| Formula | Symmetry | Case | Method | Remark | Result | experiment |
|---|---|---|---|---|---|---|
| La2AgP2O | C2/m | Hg substituting for Ag, 1 in 6 | r²SCAN | - | energy of substitution 0.8 eV | - |
| Pd3V | P63/mmc, #194 | indium atom occupying a palladium lattice site, 1 in 18 | PBEsol+DMFT | - | highest long-lived on-site d-electron moment in the paramagnetic (PM) phase 1.878 μB; largest unscreened (instantaneous) d-shell local moment 2.550 μB | - |
| Pb5SnTe6 | P2/m, #10 | sulfur atom occupying a tellurium lattice site (site 2 of 4), 1 in 12 | HSEsol | doubtful: the cells may differ in a second way, such as a distortion that only some of them made, so their differences needn't come from the stated change | computed width of the largest electronic gap close to EF 0.884 eV; computed occupied-unoccupied gap 0.884 eV | - |
| TiBi2 | Fddd | - | HISS | - | electronic density of states near the Fermi level (within about 0.4 eV) 0.379 states/eV per atom | - |
| CsCl-type AlFe | - | - | HSE | - | electronic density of states near the Fermi level (within about 0.4 eV) 0.751 states/eV per atom; spin polarization near EF -83.33 %; highest spin magnetic moment among all atomic sites 0.984 μB | ordered moment 0 μB (for Fe) |
| BrCuINa | P3m1, #156 | - | HSE | - | average volume per atom 32 Å3/atom | - |
| SrH2S2 | P-3m1 | neutral H vacancy, 45-atom cell | HSE06+D3(BJ) | - | computed width of the largest electronic gap close to EF 2.893 eV; computed occupied-unoccupied gap 1.540 eV; total magnetic moment per cell 1 μB | - |
| AsGa2InSb2(100) surface | Imm2, #44 | 8.6 Å film | WC | doubtful: it includes the strain energy of another functional's geometry | surface energy γ 0.5 J/m2 | - |